When C20H14N2O8 (P-1) (at p = 2 GPa) is calculated with HSE06+D3(BJ), the theoretical bandgap is 2.48 eV.
We ran AM05 on AgHg5Cu (I4mm) and found that its theoretical bandgap is 0.00 eV.
When ordered Zn0.5Cd0.5Te (P-4m2) is calculated with HSE06, the theoretical bandgap is 1.88 eV.
We ran r²SCAN on NbW2Al6 (C222) (at p = 6 GPa) and found that its theoretical bandgap is 0.00 eV.
We ran GGA-PBEsol on Mn2Co4SiGe (P4/mmm) and found that its theoretical bandgap is 0.00 eV.
When C10H9IN2O (P-1) is calculated with CAM-B3LYP, the theoretical bandgap is 6.79 eV.
When Nb2MoO8 (Cmm2) (on the lattice of V2MoO8) is calculated with HSE06, the theoretical bandgap is 2.81 eV.
We ran GGA-PBEsol on MoSi2 (Cmcm) (on the lattice of TiSi2) and found that its theoretical bandgap is 0.00 eV.
We ran PBEsol0 on Sr3SiO (Pnma) (+6.75% shear, axes [010] and [001]) and found that its theoretical bandgap is 1.34 eV. Measurements on Sr3SiO (Pnma) find an optical gap of 0.84 eV (from a Tauc plot for a direct gap, at room temperature, by diffuse reflectance, on a pressed powder).
We ran HSE06 on beta-cristobalite silicon dioxide (I-42d) (+2.4% biaxial strain in (100), no Poisson relaxation) and found that its theoretical bandgap is 7.31 eV. Experimentally, unstrained SiO2 (phase not stated) has a band gap of 9.0 eV (indirect).
When Ag2SiTe3 (Cc) is calculated with HSE06, the theoretical bandgap is 1.05 eV.
We ran AK13 on GeAs2O7 (P63/m) (at the lattice parameters of SiAs2O7) and found that its theoretical bandgap is 4.24 eV.
We ran LDA on PbSnS2 (P21/m) and found that its theoretical bandgap is 0.58 eV. Experimentally, PbSnS2 (Pnma) has an optical gap of 1.05 eV.
When RhNiAgIn3 (Amm2) (-1% (001) biaxial strain) is calculated with GGA-PBEsol, the theoretical bandgap is 0.00 eV.
We ran HSE06 on YPd2Zn (P63/mmc) and found that its theoretical bandgap is 0.00 eV.
When Cs2ScBr5 (P4/mmm) (at the lattice parameters of Cs2ScCl5) is calculated with HSE12s, the theoretical bandgap is 4.14 eV.